PBE run on NbMoS3Se, sheet finished: mean nearest-neighbour distance = 2.451 angstrom, out-of-plane distance between the outermost atoms = 3.268 angstrom, unit-cell edge length a = 3.313 angstrom, lattice parameter b = 5.738 angstrom, mean Mo-site bond distance (CN = 6) = 2.470 angstrom
PBE run on Ga4P2AsSb (I-4), (110) plane strained biaxially by -0.8% finished: electron effective mass m* = 0.08 m_e
PET-OMat-S (machine-learned potential) run on Ba2AlNbSe6 (P4/mmm) finished: average volume per atom = 27.0 Å3/atom
PBEsol run on W3MoO12 (P4/mmm), [001] axis strained uniaxially by -3% finished: E_strain = 27.33 meV per atom, applied uniaxial stress (σ > 0 for tension) = -21.84 GPa
SCAN run on MoSe2, sheet, in-plane uniaxial ε = +2%, ⊥ shortest lattice translation finished: lowest optical-branch frequency at the BZ center (negative for an imaginary mode) = 168.9 cm^-1
PBEsol run on SbTe3 (R3m), on the lattice of BiTe3 finished: average DOS within approximately ±0.2 eV of the Fermi level = 0.677 states/eV per atom
SevenNet-l3i5 (machine-learned potential) run on KTaO2S (P4/mmm) finished: average volume per atom = 16.3 Å3/atom
r2SCAN run on TeSe3 (P4/mmm), +0.8% uniaxial strain along [001] finished: average DOS within approximately ±0.2 eV of the Fermi level = 0.510 states/eV per atom, mean carrier speed at the Fermi energy = 12.43 10⁵ m/s, applied uniaxial stress (σ > 0 for tension) = 0.665 GPa
r2SCAN run on SiO2 (P6222) finished: calculated direct gap Eg,dir = 6.420 eV [lab value: SiO2 (P42/mnm): optical gap = 8.75 eV (single crystal, 290 K, optical absorption threshold)]
PBE0@PBE run on Y5Al3O12 (P-1) finished: calculated electronic band gap = 7.78 eV
rev-vdW-DF2 run on CaYSbS (P4/mmm) finished: average DOS within approximately ±0.2 eV of the Fermi level = 0.042 states/eV per atom, G_Hill = 39.51 GPa, Hill Young's modulus EH = 96.80 GPa, second-order elastic constant C11 = 105.2 GPa, second-order elastic constant C12 = 54.11 GPa, second-order elastic constant C13 = 18.37 GPa
PET-OMat-S (machine-learned potential) run on Co2SeS (P-6m2) finished: average volume per atom = 13.7 Å3/atom
PBE run on Mn2CoNi (P2/m) (remark: not the ground state) finished: average DOS within approximately ±0.2 eV of the Fermi level = 1.494 states/eV per atom, mean carrier speed at the Fermi energy = 2.078 10⁵ m/s, spin polarisation near the Fermi level = 12.24 %, largest local spin magnetic moment μ_spin = 2.119 μ_B
r2SCAN run on TiV3O8 (P2/m), at 5 GPa finished: average DOS within approximately ±0.4 eV of the Fermi level = 0.395 states/eV per atom, spin polarisation near the Fermi level = 99.56 %, largest local spin magnetic moment μ_spin = 1.288 μ_B
r2SCAN run on Ga2NbSbO8 (Cm), lattice parameters set to Al2NbSbO8 values finished: lowest optical-branch frequency at the BZ center (negative for an imaginary mode) = 99.87 cm^-1, ε∞ (isotropic average) = 3.905, n∞ (orientational average) = 1.976
HSE06@PBE run on HfSiO4 (I4_1/amd) finished: calculated direct gap Eg,dir = 7.653 eV